InGaAsSb [R3m], +0.75% uniaxial deformation along [11$\bar{2}$0] / PBEsol / E$_{strain}$: 0.342 meV per atom / uniaxial stress σ (positive in tension): 0.539 GPa
Hf$_3$Nb$_3$C$_5$ [Cm] / MACE-MPA-0 (machine-learned potential) / shear modulus (VRH average): 143.5 GPa / modulus of elasticity (Hill average): 358.8 GPa
GdPt$_5$ [P6/mmm] / rSCAN / near-Fermi-level density of states (DOS, window half-width ≈ 0.2 eV): 0.688 states/eV per atom / spin polarization near the Fermi level: 3.14 % / largest atomic spin magnetic moment: 6.782 μ_B
w-BN [P6$_3$mc], +0.5% uniaxial deformation along [0001] / PBE / E$_{strain}$: 0.461 meV per atom / uniaxial stress σ (positive in tension): 4.903 GPa
W2Mo2S7Se, sheet, +0.5% biaxial strain in its plane / PBE / E$_{strain}$: 0.600 meV per atom / mean normal membrane stress (tension positive): 0.809 N/m
CsCl-type TlBr [Pm$\bar{3}$m] / PBE0 / calculated E$_{gap}$: 2.93 eV; vs measured: band gap 2.8 eV
In$_2$GaNAs$_2$ [P3m1] / PET-OMAD-S (machine-learned potential) / formation enthalpy: 0.14 eV atom⁻¹
Cd$_4$ZnTe$_5$ [Cm] / PBEsol / atomic volume: 32.5 Å³ per atom
zinc-blende InP [F-43m] / LDA / calculated E$_{gap}$: 0.59 eV; vs measured: band gap 1.35 eV (sphalerite, at Γ)
NaSr$_2$OsS$_6$ [Fm$\bar{3}$m], at p = 6 GPa / PBEsol / atomic volume: 20.2 Å³ per atom
GeIn2Te4, sheet, -1.5% biaxial strain in its plane / WC / electron work function: 4.95 eV
PdV$_2$O$_6$ [R3] / PBE+U / atomic volume: 12.8 Å³ per atom
MgZn$_2$S$_2$Se [P3m1] / PBE / formation enthalpy: -0.96 eV atom⁻¹
CuAu-ordered InGaP2 [P-4m2], -1% biaxial strain in the (001) plane / GLLB-SC / calculated smallest direct gap: 1.607 eV; vs measured: unstrained InGaP2 (alloy, F-43m): band gap 1.9 eV (295 K)
Ga$_5$AlP$_6$ [Cm], (001) plane strained biaxially by +2%, remaining dimensions unchanged / GLLB-SC / average electron effective mass: 0.19 m₀
Li$_7$SbO$_6$ [R3] / PBE0@PBE / calculated E$_{gap}$: 6.30 eV
BiSbSeTe$_2$, ultrathin sheet, in-plane uniaxial ε = +4.5%, ⊥ shortest lattice translation / r2SCAN / valence band maximum below the vacuum level: 5.37 eV
HfMoTiN$_3$ [Imm2] / PBE / near-Fermi-level density of states (DOS, window half-width ≈ 0.2 eV): 0.400 states/eV per atom
GaSe, ultrathin sheet, biaxial strain ε$_∥$ = +0.75% / PBEsol+D3 / electron affinity (EA): 3.85 eV
AuVO2 [R-3m] / LDA (remark: doubtful: it relaxed to a cell whose proportions differ from the given one's by over 8%) / near-Fermi-level density of states (DOS, window half-width ≈ 0.2 eV): 0.626 states/eV per atom / average Fermi velocity: 3.021 10⁵ m/s / spin polarization near the Fermi level: 18.73 % / largest atomic spin magnetic moment: 0.414 μ_B
LaIr3Si2 [P6/mmm] / r2SCAN / atomic volume: 16.8 Å³ per atom
Hf2ZrV [Imm2], -1% biaxial strain in the (001) plane / PBE / net magnetic moment μ: 0.38 μB per atom
LiBGeO$_4$ [I$\bar{4}$] / HSE06@PBE / calculated E$_{gap}$: 6.67 eV
Be15V6Mn8 [Fm-3m] / PBE / atomic volume: 10.0 Å³ per atom
hcp Os, at p = 7.5 GPa / LDA / atomic volume: 13.4 Å³ per atom; vs measured: Os (P63/mmc) at ambient pressure: volume 13.99 Å³/atom (diffraction)
RuCoSi$_4$ [R$\bar{3}$m], at p = 2.5 GPa / PET-OMAD-S (machine-learned potential) / atomic volume: 13.4 Å³ per atom
Al$_5$As$_2$Sb$_3$ [I$\bar{4}$m2] / WC / calculated smallest direct gap: 0.697 eV
GaB3N2As2 [P3m1] / rev-vdW-DF2 / calculated E$_{gap}$: 0.00 eV
GeSi3 [R3] / PBEsol / calculated E$_{gap}$: 0.30 eV
bcc Li / r2SCAN / atomic volume: 21.1 Å³ per atom; vs measured: volume 21.63 Å³/atom (293 K, diffraction)
Co3PdSiGe [Pm] / SevenNet-0 (machine-learned potential) / shear modulus (VRH average): 44.40 GPa / modulus of elasticity (Hill average): 122.8 GPa
ZnCdGaIn$_3$O$_8$ [R3m] / PBE0+D3(BJ)-ATM / calculated smallest direct gap: 3.530 eV